Computed values

At the revPBE+D3(BJ) level, a (11-20)-oriented InBAs₂ surface (#160) (5.7 Å thick film) shows an electron affinity of 3.76 eV.

At the BLYP level, a S substitutional on As (S_As) in CuPt-ordered Ga₂AsSb (#160) (1 of 7 replaced) (remark: doubtful) shows a density of states within about 0.4 eV of the Fermi level of 0.110 states/eV per atom.

At the DFT (PBEsol) level, a (1 0 0)-oriented PtNiGeSi surface (#31) (5.3 Å thick film) shows a mean distance to the nearest neighbour of 2.329 Å, a distance between the film's outermost nuclei of 3.533 Å and a shortest distance between two atoms of 2.280 Å.

According to PBE+rVV10L, the (11-20) surface of LiBaBi (P-6m2) (4.9 Å film) (remark: doubtful: it includes the strain energy of another functional's geometry) has a surface energy of 0.60 J/m².

At the DFT (PBE) level, a (1 0 0)-oriented In₂NAs surface (#31) (3.9 Å thick film) shows a calculated smallest direct gap of 1.518 eV.

At the PW91 level, a (0 1 0)-oriented Ru₂PtNi surface (#12) (8.1 Å thick film) shows a density of states within about 0.2 eV of the Fermi level of 1.690 states/eV per atom.

According to PBE+D3(BJ), a Si substitutional on Sb (Si_Sb) in Au₅Sb (#155) (1 of 4 replaced) (remark: doubtful: it includes the strain energy of another functional's geometry) has a substitution energy of 0.07 eV.

At the MACE-MPA-0 (machine-learned potential) level, Mn3Zn2Al (P4/mmm) shows a formation energy of -0.09 eV per atom.

At the PW91 level, a W substitutional on Nb (W_Nb) in K₂SbNbO₆ (#123) (1 of 4 replaced) shows a calculated gap between filled and empty levels of 0.000 eV.

At the hybrid DFT (HSE06) level, a neutral Se antisite on the Pb site (Se_Pb) (next to 3 Se and 3 Te) in Pb₂MgSeTe₂ (#156) (calculated in a cell of 24 atoms) shows a calculated widest gap near the Fermi level of 0.635 eV and a calculated gap between filled and empty levels of 0.635 eV.

At the DFT (PBE) level, TiW₂NiGe₈ (#6) shows a density of states within about 0.4 eV of the Fermi level of 0.349 states/eV per atom.

According to DFT (r2SCAN), a neutral O interstitial defect (Oᵢ) in Sc₃In₂N₅ (#12) (30-atom supercell, referenced to the pure elements) (remark: doubtful: it includes the strain energy of another functional's geometry) has a formation energy of 1.00 eV.

Experiment gives the (110) surface of AlSb (F-43m) an ionisation energy of 5.22 eV ((110) face). At the MS2 level, the (110) surface of AlSb (F-43m) (11.0 Å film) shows an ionization potential of 5.12 eV.

At the revPBE+D3(BJ) level, InGaSeTe (R3m) shows a hole mass (harmonic mean over directions) of 0.190 m_e.

According to DFT-LDA, an ultrathin sheet of MgPbO₂ (#99) (2 monolayers) (remark: doubtful) has an ionization potential of 4.46 eV.

At the DFT (PBE) level, PtPd₃Ni₂Si₃ (#38) shows a density of states within about 0.4 eV of the Fermi level of 0.225 states/eV per atom.